We ran DFT (r2SCAN) on Nb2PdBe3 (P6_3/mmc, no. 194) and found that its calculated bandgap energy is 0.00 eV. When Zr3CoGe2 (Pnma) is calculated with DFT (r2SCAN), the bulk modulus B0 is 132 GPa. When LiPd2Ag3 (001) (P4/mmm, no. 123) (sites: 1) is calculated with RPA, on RPBE's structures, the oxygen adsorption energy in the random phase approximation is 1.61 eV, the OH adsorption energy E_ads calculated within the random-phase approximation (RPA) is 0.28 eV and the E_ads(O) − E_ads(OH) (RPA) is 1.33 eV. We ran DFT (r2SCAN) on an isolated Tl impurity in FeSi-type CoSi and found that its enthalpy of solution of Tl is 3.62 eV, its enthalpy of solution of Tl at saturation is 3.62 eV and its change in crystal volume on incorporating a single thallium impurity is 12.5 Å^3. When Zr8Ge7OsO32 (C2, no. 5) is calculated with DFT (r2SCAN), the volume is 10.6 Å³ per atom. When interstitial N in ZrSe2 (P-3m1) is calculated with a hydrogen-like model (on r2SCAN+rVV10's band mass) (remark: a hydrogen-like estimate), the acceptor charge transition level referenced to the VBM is 0.01 eV and the depth of the defect's deepest level from the nearer band edge is 0.01 eV. We ran hybrid DFT (HSE06) on In2GeTe4 (I-4, no. 82) and found that its valence band complexity factor Nv*K* from HSE06 is 2.4, its HSE06 hole effective mass along the lightest direction is 0.78 m₀, its HSE06 hole effective mass along the heaviest direction is 1.45 m₀, its minimum vertical separation between the two highest valence bands near the VBM (HSE06) is 1.21 eV, its assured valence-band Fermi surface complexity factor Nv*K* from HSE06 is 2.4 and its assured DOS mass md* for holes from HSE06 is 1.65 m₀. When Co3Pt5 (111) (Cmmm, no. 65) is calculated with DFT (r2SCAN), the surface energy σ is 2.01 J/m2. When C54 TiSi2 (Fddd) (temperature: 1600) is calculated with PET-MAD, by classical dynamics at 300 K, the linear CTE at room temperature (MD, universal potential) is 14.8 ppm/°C. We ran the study of a defect (r2SCAN+rVV10, against HSE06's band edges) on Sn_Se in MoSeS (P-3m1, no. 164) and found that its energy of formation of the defect with the Fermi energy at the gap centre, in the growth limit that favours it is 1.44 eV. We ran DFT (r2SCAN) on LaOs2Si2 (I4/mmm, no. 139) and found that its elongation of the crystal's equilibrium form is 1, its equilibrium morphology flatness is 1.527, its relative area of the most exposed facet family in the Wulff construction is 28 %, its weighted surface energy of the Wulff shape is 1.90 J/m2, its formation energy of a 5 nm nanoparticle is -0.487 eV atom⁻¹ and its degree of sphericity of the equilibrium crystal habit is 0.94. We ran DFT (r2SCAN) on Li2HgHfF8 (I-4, no. 82) and found that its hole polaron level depth (ε_pol − E_VBM) is 3.28 eV, its self-trapped hole (STH) binding energy is 1.41 eV and its self-trapped hole (STH) migration energy is 0.635 eV. When NaBi5Nb4O18 (Cm) is calculated with DFT (r2SCAN), the volume is 13.6 Å³ per atom. We ran DFT (r2SCAN) on Ge16O (C2, no. 5) (spin-unpolarized) and found that its heat of formation is -0.08 eV atom⁻¹. When Ba2Zn3 (Immm) is calculated with r2SCAN+rVV10, the shear modulus μ is 10 GPa and the Young modulus is 28 GPa. When SnGeS2 (001) (Pmc2_1, no. 26) is calculated with DFT (r2SCAN), the surface energy σ is 0.14 J/m2. We ran r2SCAN+rVV10 on CaLaPd (010) (Cmcm, no. 63) and found that its surface energy σ is 0.54 J/m2. We ran hybrid DFT (HSE06) on In4GeS4 (Pa-3) and found that its calculated bandgap energy is 2.02 eV. We ran DFT (r2SCAN) on Li7Ba2NiN4 (Imm2, no. 44) and found that its calculated density is 3.60 g/cm³, its ΔE vs. competing phases is 14 meV per atom, its cohesive energy of the solid is 3.27 eV atom⁻¹ and its DOS at the Fermi level is 0.06 per eV per atom. When MgB2O4 (Pbcn, no. 60) is calculated with r2SCAN, with faces that a learned potential relaxed and DFT didn't, the E_form of a 5 nm particle from MLFF-relaxed slabs not re-relaxed in DFT is -2.632 eV atom⁻¹. We ran DFT (r2SCAN) on Sr2Ir3O8 (C2/m) and found that its saturation magnetization is 0.00 T. We ran DFT (r2SCAN) on V6OsSi (Pm-3) and found that its volume is 13.1 Å³ per atom. When rock-salt CaO (Fm-3m) is calculated with a hybrid's calculation of manganese's light (HSE06 ΔSCF on r2SCAN+U's structure, scaled to measurement), the luminescence energy of divalent manganese is 2.106 eV. When ZnAlAsS (11-20) (R3m, no. 160) is calculated with DFT (r2SCAN), the E_vac − E_VBM is 5.75 eV. When ZnGeAsP (I212121) is calculated with hybrid DFT (HSE06), the magnetic moment is 0.00 μB per atom. We ran the study of a defect (r2SCAN+rVV10, against HSE06's band edges) on N on Te's site in Cd2ZnTe3 (Cc) and found that its energy of formation of the defect with the Fermi energy at the gap centre, in the growth limit that favours it is 2.32 eV and its defect formation energy at mid-gap on the lowest-energy site under the most favorable growth conditions is 2.32 eV. We ran DD-r2SCANH with spin-orbit coupling on Sr3Cu2Sc2O5S2 (I4/mmm) and found that its calculated bandgap energy is 3.69 eV. As measured, it has a band gap of 3.1 eV. When BaYCuTe3 (Cmcm, no. 63) is calculated with HSE06 with spin-orbit coupling where it matters, at 300 K, the HSE06 hole DOS mass is 0.36 m₀. When Sm2HgO4 (C2/m) is calculated with hybrid DFT (HSE06) (remark: 4f levels left out), the calculated smallest direct gap is 3.84 eV and the calculated band-gap energy (incl. SOC) is 3.74 eV. We ran r2SCAN, against HSE06's band edges on F_i in Sr3W2O9 (C2/c, no. 15) and found that its donor level below the CBM is 2.61 eV, its depth of the defect's deepest level from the nearer band edge is 1.68 eV and its acceptor charge transition level referenced to the VBM is 1.68 eV. When LuCuO3 (Pnma) (element: Cu) is calculated with PBEsol+U+V (U and V by linear response), the maximum local magnetic moment (PBEsol+U+V) is 0.00 μ_B. We ran DFT (r2SCAN) on Ca2PN3 (Cmc21) and found that its calculated density is 3.08 g/cm³, its ΔE vs. competing phases is 99 meV per atom and its cohesive energy of the solid is 4.88 eV atom⁻¹.